{"formula": "B20 chromium monogermanide", "sg": "P2₁3", "xc": "GGA-PBEsol", "formation energy from the elements [eV atom⁻¹]": 0.0}
{"formula": "beta-yttrium pyrosilicate", "xc": "HSE06+BSE", "lowest direct exciton binding energy [eV]": 0.860, "BSE refractive index at 589 nm": 1.801, "measured": "Y2Si2O7 (phase not stated): refractive index 1.744 (at 589 nm, greatest principal value)"}
{"formula": "Hf₂FeZn", "sg": "P4/mmm", "xc": "GGA-PBEsol", "mean atomic volume [Å³/atom]": 16}
{"formula": "Li3N", "sg": "P6/mmm", "case": "+2% biaxial strain in the (0001) plane, other dimensions held", "xc": "GGA-PBEsol", "remark": "doubtful", "static k value": 12, "measured": "unstrained Li3N (P6/mmm): static permittivity 6 (along c, infrared reflectivity)"}
{"formula": "C₁₈H₁₀I₂N₂", "sg": "P2₁/c", "xc": "SCAN", "remark": "doubtful: it includes the strain energy of another functional's geometry", "formation energy from the elements [eV atom⁻¹]": 0.0}
{"formula": "Ni4S", "sg": "P-421c", "xc": "r²SCAN", "electronic DOS in a window of about ±0.4 eV centered on the Fermi energy [states/eV per atom]": 0.961}
{"formula": "Pt₃AgCu₄", "sg": "Pmm2", "case": "ε_[010] = -2%, uniaxial", "xc": "EAM (force field)", "ΔE vs. the undeformed cell [meV/atom]": 0.985, "stress along the uniaxial loading direction (positive for tension) [GPa]": -1.114}
{"formula": "iridium monoboride", "sg": "P-6m2", "xc": "GGA-PBEsol", "mean atomic volume [Å³/atom]": 11}